According to HSE06, SiB2O5 in C2 has a computed band gap Eg of 7.77 eV. At the r²SCAN+U level, Al2CuO4 in I4_1/amd shows a computed band gap Eg of 1.55 eV. According to GW (G0W0@r²SCAN), TaKSe2 in P6_3/mmc (start: r²SCAN) has a computed band gap Eg of 1.05 eV. At the HSE06 level, TiMnO4 in P2_12_12 shows a computed band gap Eg of 2.88 eV. At the PBE0 level, Ba7Ca8BeO32 in P1 (no spin) shows a computed band gap Eg of 5.39 eV. Experiment gives CdSb2O6 (P-31m) a band gap of 3.48 eV (powder, diffuse reflectance). At the an optimally tuned hybrid with spin-orbit coupling level, CdSb2O6 in P321 shows a computed band gap Eg of 3.66 eV. According to HSE06, ZnBaH4 in Pnma has a computed band gap Eg of 4.03 eV. At the HSE06 level, Ag8Cd3MnSn3SiTe12S4 in Pm shows a computed band gap Eg of 0.85 eV. According to HSE06, ordered Mg2.5Zn0.5NiSbTe2 in R3m has a computed band gap Eg of 0.00 eV. According to r2SCAN, Th3As5S in P2_1/c has a computed band gap Eg of 0.00 eV. At the G0W0 with spin-orbit coupling level, ordered MgSe0.75S0.25 in Pm-3m shows a computed band gap Eg of 3.63 eV. According to HSE06, SnONH in R3m has a computed band gap Eg of 3.42 eV.